Calculated properties

PBE run on orthorhombic NbPS [Immm] finished: energy of formation = -0.85 eV per atom
r2SCAN run on orthorhombic HoPdCu4 [Cmmm] finished: energy of formation = -0.35 eV per atom
r2SCAN+rVV10 run on tetragonal LuSbTe [P4/nmm] finished: energy of formation = -1.13 eV per atom
r2SCAN run on rock-salt terbium monotelluride finished: energy of formation = -1.54 eV per atom [experiment: formation enthalpy -340 kJ/mol (powder, 298 K, EMF of concentration cells)]
r2SCAN run on cubic zirconium vanadate [Pa-3] finished: energy of formation = -2.89 eV per atom
r2SCAN+rVV10 run on SbTe3 [C2] finished: energy of formation = -0.05 eV per atom
r2SCAN+rVV10 run on RbC2 [P63/mmc] finished: energy of formation = -0.02 eV per atom
r2SCAN+rVV10 run on orthorhombic BaPbSnF6 [Cmcm] finished: energy of formation = -3.06 eV per atom
LDA run on tetragonal Mg2RhAu [P4/mmm] finished: energy of formation = -0.58 eV per atom
r2SCAN run on ThIrSn [P-62m] finished: energy of formation = -0.97 eV per atom
r2SCAN+rVV10 run on tetragonal Hf3Te2 [I4/mmm] finished: energy of formation = -0.71 eV per atom
vdW-DF-cx run on trigonal LiTi2S4 [P3m1] finished: energy of formation = -1.48 eV per atom